First-principles data

With MACE-MPA-0 (machine-learned potential), we obtain for CrTaS4 [Cmmm] (-1.5% uniaxial strain along [010]) a strain energy of 1.957 meV atom⁻¹ and a uniaxial normal stress (compression negative) of -2.237 GPa. With revTPSS, we obtain for MnNiP [P-62m, no. 189] a net magnetic moment μ of 0.75 μ_B/atom. Calculations on Ag [C2/m, no. 12] (+2.4% biaxial strain in the (001) plane, other dimensions held) with CHGNet 0.3.0 (machine-learned potential) yield a strain energy of 9.964 meV atom⁻¹ and a direction-averaged in-plane stress σ_ip (positive for tension) of 3.312 GPa. With LDA+SOC, we obtain for an isolated sheet of Ge2SeTe (+2% uniaxial strain in its plane, at right angles to a shortest lattice vector, other dimensions held) an IP of 4.56 eV. With HSE06@PBE, we obtain for CdHg2Te3 [C2, no. 5] (+0.75% uniaxial strain along [100]) a calculated energy gap of 0.84 eV. Measurements on Re3B (Cmcm) find a volume of 12.21 Å³/atom (diffraction). With DFT-r2SCAN, we obtain for Re3B [Cmcm] an atomic volume of 12.3 A^3/atom. Calculations on tetragonal BiOCl (at 2 GPa) with PBE+D3(BJ) (remark: without LO-TO splitting) yield a highest phonon wavenumber at q = 0 (without LO–TO splitting) of 471 cm^-1. Calculations on hcp Ru with rSCAN yield a near-Fermi-level density of states (DOS, window half-width ≈ 0.2 eV) of 0.793 states/eV per atom and a mean Fermi velocity ⟨v_F⟩ of 6.944 10⁵ m/s. When unstrained Cu (Fm-3m) is measured, the band gap is 0 eV (a metal, no gap). Calculations on hcp Cu (+3% uniaxial strain along [11-20]) with DFT-r2SCAN yield a calculated energy gap of 0.00 eV. Calculations on BeHg2Zn [P21] (-1.5% uniaxial strain along [001]) with PBE+D3 yield a near-Fermi-level density of states (DOS, window half-width ≈ 0.2 eV) of 0.279 states/eV per atom. With PBE+U, we obtain for Gd12Fe6Sn [Im-3, no. 204] a maximum local spin moment of 7.060 μ_B. With MACE-MPA-0 (machine-learned potential), we obtain for MgZn2O3 [P3m1, no. 156] (P3m1 order with 33% unlike pairs) a heat of formation of -1.97 eV per atom. Calculations on PbHgS2 [P3m1, no. 156] (on the lattice of PbHgSe2) with DFT-HSE06 yield a calculated E_g (direct) of 1.282 eV. Calculations on RuFe [Pm-3m, no. 221] with vdW-DF-cx yield a net magnetic moment μ of 1.46 μ_B/atom. Calculations on ZnCd2SnO5 [P3m1] (on the lattice of ZnGe2SnO5) with rev-vdW-DF2 yield an average nearest-neighbor distance of 2.118 Å and an average Cd-site bond length (3 nearest neighbors) of 2.221 Å. When unstrained Cr2O3 (corundum, R-3c) is measured, the ordered moment is 2.76 μB (for Cr, extrapolated to 0 K). With DFT-PBE, we obtain for Cr2O3 [R-3c, no. 167] (+0.5% biaxial strain in the (11-20) plane) a maximum local spin moment of 2.818 μ_B. With PET-MAD-S 1.6 (machine-learned potential), we obtain for Ga4PAs3 [Amm2, no. 38] a heat of formation of -0.46 eV per atom. With PET-MAD-S 1.6 (machine-learned potential), we obtain for In2NAs [Cm, no. 8] a heat of formation of -0.07 eV per atom. Calculations on rock-salt MgSe [Fm-3m, no. 225] with PET-OMat-S+D3(BJ) (machine-learned potential) yield an atomic volume of 20.0 A^3/atom. With DFT-PBEsol, we obtain for Au2CuSn3 [P-3m1] an a-axis lattice constant of 4.268 Å, a c of 16.04 Å, a ρ of 10.68 g cm⁻³, an average nearest-neighbor distance of 2.702 Å, a shortest bond length from Au to its first coordination sphere of 2.591 Å and a largest Au–ligand distance in the first coordination shell of 2.843 Å. Calculations on cubic perovskite SrSnO3 with DFT-PBE yield an E − E(I4/mcm) of 41.30 meV atom⁻¹. With PBE+D3(BJ), we obtain for In2GaSe4 [P3m1, no. 156] a ρ of 5.372 g cm⁻³, an average nearest-neighbor distance of 2.585 Å, an a-axis lattice constant of 4.072 Å, a c of 13.24 Å and a mean distance between the Se site and its first-shell neighbors of 2.642 Å. With HSE06@PBE, we obtain for an isolated sheet of GaSe a calculated energy gap of 2.96 eV. Measurements on HfSiO4 (amorphous) find a band gap of 6.0 eV. Calculations on HfSiO4 [P-42_1m, no. 113] with r²SCANh yield a calculated energy gap of 4.60 eV. Calculations on Ir4GeSi3 [Pm] with optB86b-vdW yield a near-Fermi-level density of states (DOS, window half-width ≈ 0.2 eV) of 0.495 states/eV per atom. As measured, GdRh3B (Pm-3m) has a saturation moment per atom of 1.384 μB (cubic perovskite, powder, in a saturating field, SQUID magnetometry). With DFT-r2SCAN, we obtain for GdRh3B [Pm-3m, no. 221] a net magnetic moment μ of 1.27 μ_B/atom. With DFT-PBEsol, we obtain for Hg5Sb [R32, no. 155] an atomic volume of 24.1 A^3/atom. Calculations on Zn2As2O7 [C2/m, no. 12] with DFT-PBE yield a calculated E_g (direct) of 2.132 eV. With optB88-vdW, we obtain for CuGaO2 [I4mm, no. 107] (at 16 GPa) (remark: doubtful: the average over energy may be far from the value at the Fermi level itself, and can even change the other way) a near-Fermi-level density of states (DOS, window half-width ≈ 0.2 eV) of 0.245 states/eV per atom. Calculations on TlAlBi2 [P4/mmm, no. 123] with SCAN yield an atomic volume of 28.3 A^3/atom. With DFT-HSE06, we obtain for In5GaAs5Sb [P3m1, no. 156] a calculated energy gap of 0.00 eV. With MS2, we obtain for cubic HfO2 (at 3 GPa) an orientationally averaged effective hole mass (harmonic average) of 0.702 m₀.